Calculated properties

1. CdZn (space group Pm3̄m, No. 221), at 1 GPa: PW91 density of electronic states g(E) within roughly 0.2 eV on either side of the Fermi level 0.382 states/eV per atom, average Fermi velocity 14.40 10⁵ m/s
2. Br₂Fe₂O₅Sr₃ (space group I4/mmm, No. 139), +2.25% uniaxial strain along [001]: DFT-LDA total magnetic moment per atom 0.63 μ_B/atom
3. F₈GeSnSr₂ (space group P4mm, No. 99): PET-MAD-S 1.6 (machine-learned potential) (remark: doubtful: it includes the strain energy of another functional's geometry) formation energy -3.27 eV per atom
4. NiAs-type PtSn (space group P6₃/mmc, No. 194): GGA-PBEsol mean atomic volume 20.2 Å³/atom [lab value: volume = 19.81 Å³/atom (diffraction)]
5. IrNbPtTa₅ (space group Pmm2, No. 25), -1% biaxial strain in the (100) plane: r²SCAN mean atomic volume 16.9 Å³/atom
6. vacancy-ordered double perovskite Cl₆Cs₂Sn: PET-OMat-S (machine-learned potential) lowest ω_opt(Γ) (< 0 if imaginary) 37.29 cm-1
7. AlGaIn₄P₆ (space group Pm, No. 6): HSE06@PBE calculated minimum direct band gap 1.544 eV
8. VMoS3Se (space group P3m1), on the lattice of NbMoS3Se: r2SCAN+rVV10 total magnetic moment per atom 0.16 μ_B/atom
9. SiSn (space group P-3m1): GFN1-xTB (tight binding) arithmetic mean of the Voigt and Reuss shear moduli 16.50 GPa, VRH Young's modulus 45.06 GPa, elastic stiffness c11 74.69 GPa, elastic stiffness c12 39.36 GPa, elastic stiffness c13 41.25 GPa, elastic stiffness c33 120.0 GPa
10. WTe2 (space group R3m): rVV10 crystallographic density D_x 9.081 g cm⁻³, mean distance to the closest neighbouring atom 2.768 Å, a-axis lattice constant 3.602 Å, c lattice constant 21.44 Å, average Te-site bond length (3 nearest neighbors) 2.769 Å [lab value: WTe2 (orthorhombic, Pmn21): density = 9.44 g/cm³]
11. Ba3TaTi2O9 (space group Cmmm), +1% uniaxial strain along [001]: SevenNet-l3i5 (machine-learned potential) strain energy 0.865 meV atom⁻¹, uniaxial stress (tension positive) 2.020 GPa
12. Al₂O₆SnSr (space group I4̄2m, No. 121): GGA-PBEsol direction-averaged hole mass m_h (harmonic mean) 1.098 mₑ
13. AlInSb₂ (space group P4̄m2, No. 115): LDA (VWN) (remark: doubtful: it includes the strain energy of another functional's geometry) energy relative to the P3m1 phase -9.36 meV atom⁻¹
14. As₃BiGa₄ (space group Pmm2, No. 25), +1.5% biaxial strain in the (001) plane: GGA-PBEsol mean atomic volume 25.1 Å³/atom
15. β-Sn (space group I41/amd), +1% biaxial strain in the (001) plane: GGA-PBE strain component in the direction normal to (001) -0.679 %
16. Al₂GaSb₃ (space group P3m1, No. 156): DFT-LDA calculated band gap 0.61 eV